| compound | symmetry | case | lab value | functional | result |
|---|---|---|---|---|---|
| o-Fe7C3 | Pnma | - | - | OFR2 | magnetic moment per atom 1.26 μ_B/atom |
| Cu2ZnGeSe4 | I-4 | on the r2SCAN structure | band gap 1.38 eV (powder, diffuse reflectance) | HSE06 with spin-orbit coupling | calculated E_gap 0.98 eV |
| TiNiSb | F-43m | - | a = 5.878 Å (diffraction) | GGA-PBEsol | length of lattice vector a 5.872 angstrom |
| tetragonal Mn3Ta2O8 | I41/a | on the r2SCAN+U structure | - | r2SCAN with its own U and V | Mn spin moment 4.35 μB |
| B2 CoAl | - | - | formation enthalpy -26.4 kcal/mol (CsCl type) | rev-vdW-DF2 | enthalpy of formation -0.61 eV per atom |
| tetragonal FeSb2O4 | P42/mbc | - | - | r2SCAN+D4 | enthalpy of formation -1.42 eV per atom |
| vulcanite CuTe | - | - | - | revTPSS | longitudinal velocity of sound 2.64 km s⁻¹; transverse elastic wave velocity 1.58 km s⁻¹; Debye temperature T_D 178 K |
| orthorhombic KCN | Pmmn | - | a = 4.187 Å (45 K, time-of-flight neutron powder diffraction, on the paper's own axes) | r²SCAN | length of lattice vector a 4.232 angstrom; b lattice parameter 6.142 angstrom; c-axis length 5.303 angstrom |